DFT results

Within DFT-HSE06, orthorhombic WCo₅Pt₆ (010) (Cmmm) (11.3 Å thin film) is found to have a density of states within about 0.2 eV of the Fermi level of 0.459 states/eV per atom, a spin polarisation near the Fermi level of 2.95 % and a largest spin moment on one atom of 2.424 μB.
hexagonal ZrPdAg (P6₃/mmc) was studied in mBEEF, where its density of states within about 0.4 eV of the Fermi level equals 0.677 states/eV per atom.
tetragonal IrGaAl₄ (010) (I4₁/amd) (10.5 Å thin film) was studied in DFT-r2SCAN, where its mean distance to the nearest neighbour equals 2.496 Å, its distance between the film's outermost nuclei equals 8.793 Å and its shortest distance between two atoms equals 2.443 Å.
Within DFT-r2SCAN, the (10-10) surface of rhombohedral Ni3Se2 (R32) (10.3 Å film) is found to have a surface energy of 0.96 J/m².
Within HISS, the (100) surface of LaCoBC (P4/nmm) (9.3 Å film) (remark: doubtful: the cells may be in different spin or electronic states, so their differences needn't come from the stated change) is found to have a magnetic moment of 0.36 μB per atom.
Within DFT-r2SCAN, La6Au3CdCu11Sn9 (C222) is found to have a density of states within about 0.4 eV of the Fermi level of 0.410 states/eV per atom.
Ni replacing Pt (next to 2 Ag and 10 Pt) in hexagonal Pt₁₃Ag₃ (P6̄m2) (1/26 substitution) was studied in DFT-PBEsol, where its substitution energy equals 0.09 eV.
Within BLYP, monoclinic In₈Bi₃P₅ (C2) (remark: doubtful: it includes the strain energy of another functional's geometry) is found to have an energy of mixing from InBi and InP in the P42/mnm structure of 73.73 meV/atom.
Within r2SCAN+SOC, Pt replacing Cu (site 3 of 4) in rhombohedral NiCu₃ (R3̄m) (with 16.7% platinum) is found to have a density of states within about 0.4 eV of the Fermi level of 0.717 states/eV per atom.
A (112̄0)-oriented surface of hexagonal SrTe (strontium monotelluride) (P6₃/mmc) (11.5 Å thin film) was studied in optPBE-vdW, where its electron affinity equals 2.96 eV. When SrTe (Fm-3m) is measured, the electron affinity is 2.4 eV (temperature dependence of conductivity and thermionic emission).
ZnHfN2 (R-3m) was studied in GLLB-SC, where its electron effective mass equals 0.56 electron masses.
Within DFT-r2SCAN, a neutral Al interstitial in monoclinic Ag₃Al₅ (P2/m) (32-atom supercell) is found to have a density of states within about 0.4 eV of the Fermi level of 0.275 states/eV per atom.
tetragonal CaScTiPt₂ (100) (I4̄m2) (13.1 Å thin film) was studied in r2SCAN+SOC, where its work function equals 3.39 eV.
Within DFT-HSE06, neutral Co on the Cr site in tetragonal CrCo₂Zn₂ (I4/mmm) (relative to the pure elements, supercell of 25 atoms) (remark: doubtful: it includes the strain energy of another functional's geometry) is found to have a formation energy of -0.39 eV.
Within DFT-r2SCAN, N replacing O in hexagonal Cs₃AuO (caesium auride oxide) (P6₃/mmc) (1/6 substitution) is found to have a net spin moment of the cell of 0.998 μB and a largest spin moment on one atom of 0.648 μB.
The (110) surface of Tl2WCl4Br2 (C2/m) (11.4 Å film) was studied in HSEsol, where its ionization energy equals 4.93 eV.
A neutral C interstitial in tetragonal Zr₄Ag (I4/mmm) (25-atom supercell) was studied in DFT (LDA), where its density of states within about 0.4 eV of the Fermi level equals 0.979 states/eV per atom.
The (100) surface of Pt8Sb (I4/mmm) (8.4 Å film) was studied in SCAN+rVV10, where its calculated band gap equals 0.00 eV.
B replacing C (site 4 of 7) in monoclinic Hf₄Zr₃C₇ (Cm) (1/21 substitution) was studied in DFT-HSE06 (remark: doubtful: it includes the strain energy of another functional's geometry), where its substitution energy equals 1.37 eV.
monoclinic La₂W₃O₁₂ (lanthanum(III) tungstate) (C2/c) was studied in DFT-PBEsol, where its onset of strong absorption (10 per μm) equals 4.044 eV, its reflectance at 589 nm equals 15.22 %, its refractive index at 589 nm equals 2.279, its extinction coefficient at 589 nm equals 0.000, its refractive index at 193 nm equals 2.042 and its extinction coefficient at 193 nm equals 1.059.
A neutral C vacancy in MgB2C2 (Pnnm) (60-atom cell, from the pure elements) was studied in SevenNet-0 (machine-learned potential), where its formation energy equals 2.68 eV.
Within DFT-HSE06, the (100) surface of GdIr2Si2 (I4/mmm) (4.0 Å film) (remark: not the ground state) is found to have a density of states within about 0.2 eV of the Fermi level of 0.494 states/eV per atom, a spin polarisation near the Fermi level of 27.05 % and a largest spin moment on one atom of 7.137 μB.
Within DFT-r2SCAN, S replacing N in triclinic HgCoC₄N₄Se₄ (P1) (1/8 substitution) is found to have a net spin moment of the cell of 5 μB and a largest spin moment on one atom of 2.477 μB.
Within DFT-r2SCAN, Bi replacing Nb in trigonal NbB₂ (niobium diboride) (P3̄m1) (1/18 substitution) is found to have a substitution energy of 8.69 eV.
tetragonal Cs₂RbTcO₄ (I4̄2m) was studied in DFT-PBEsol, where its formation energy equals -1.60 eV per atom.
monoclinic In₂AlP₃ (010) (Cm) (6.1 Å thin film) was studied in PBEsol+D3(BJ), where its ionization energy equals 5.40 eV.
Within DFT-r2SCAN, the (100) surface of BaAlSiF (P4/nmm) (8.4 Å film) is found to have a calculated band gap of 0.25 eV.
Within PET-OMat-S (machine-learned potential), monoclinic Ag₂Al₂SeS₃ (C2) is found to have a formation energy of -0.73 eV per atom.
Within PBEsol+DMFT, tetragonal MgMnSi (P4/nmm) is found to have a largest lasting moment of a d shell in the paramagnet of 1.745 μB and a largest instantaneous moment of a d shell of 2.477 μB.
Within rSCAN, cubic SnPtGe (F4̄3m) is found to have a density of states within about 0.4 eV of the Fermi level of 0.373 states/eV per atom.
Within EV93, cubic RhGaSb (110) (F4̄3m) (8.6 Å thin film) is found to have a work function of 4.10 eV.
Within MS1, a neutral Fr interstitial in orthorhombic Fr₂ZnSe₂ (Ibam) (relative to the pure elements, supercell of 30 atoms) (remark: doubtful: it includes the strain energy of another functional's geometry) is found to have a formation energy of 2.13 eV.